Computed values

## ZrSn2S3Se3 (P3m1), +1.5% uniaxial strain along [11-20], other dimensions held
rVV10 results
calculated minimum direct energy gap: 0.855 eV

## Cd2SnO4 (Pbam)
DFT-r2SCAN results
cell volume per atom: 12.7 Å3/atom
measured: volume = 12.51 Å³/atom (diffraction)

## ZnSiBi2 (I-42d)
DFT-PBEsol results
remark: metallic, and in good metals electrons carry most of the heat; the lattice part leaves out scattering by electrons, so may be too high
wavenumber of the lowest-lying optical phonon at the Brillouin zone centre (negative if imaginary): 29.44 cm⁻¹
orientation-averaged phonon thermal conductivity at 300 K: 6.260 W m-1 K-1
κL perpendicular to c at 300 K: 6.277 W m-1 K-1
lattice thermal conductivity κL along c at 300 K: 6.227 W m-1 K-1
direction-averaged lattice contribution to the thermal conductivity at 300 K with every element isotopically pure: 6.329 W m-1 K-1

## Cu3Sn (P6_3/mmc), +3% biaxial strain in the (11-20) plane
LDA (VWN) results
electronic DOS in a window of about ±0.2 eV centered on the Fermi energy: 0.281 states/eV per atom

## PdAlTe4 (C2/m)
DFT-r2SCAN results
cell volume per atom: 26.5 Å3/atom

## Zn2Sb (P6_3/mmc), on the lattice of Au2Sb
HSE12s results
calculated band gap: 0.00 eV

## VSe4 (P4/mcc), on the lattice of NbSe4
PBEsol+DMFT results
calculated band gap: 0.00 eV

## AcAg2BS4 (I222)
DFT-PBEsol results
cell volume per atom: 19.3 Å3/atom

## CsSrP (P4/nmm)
PET-OMat-S+D3(BJ) (machine-learned potential) results
wavenumber of the lowest-lying optical phonon at the Brillouin zone centre (negative if imaginary): 37.18 cm⁻¹
orientation-averaged phonon thermal conductivity at 300 K: 1.139 W m-1 K-1
κL perpendicular to c at 300 K: 1.385 W m-1 K-1
lattice thermal conductivity κL along c at 300 K: 0.649 W m-1 K-1
direction-averaged lattice contribution to the thermal conductivity at 300 K with every element isotopically pure: 1.141 W m-1 K-1

## Ga5P2As2Sb (R3m), at 1.5 GPa
PET-OMat-S+D3(BJ) (machine-learned potential) results
remark: without LO-TO splitting
highest-frequency Γ mode without LO–TO splitting: 368 cm⁻¹

## 3C-SiC, +0.5% biaxial strain in the (110) plane
Tersoff (force field) results
cell volume per atom: 9.9 Å3/atom
measured: unstrained SiC (F-43m): volume = 10.35 Å³/atom (diffraction)

## CaMgTe2 (R-3m)
DFT-PBEsol results
directional harmonic mean hole mass ⟨1/mh*⟩⁻¹: 0.321 m0
isotropic shear modulus μ (Hill approximation): 26.94 GPa
Hill Young's modulus EH: 67.41 GPa
C11: 78.92 GPa
C12: 26.34 GPa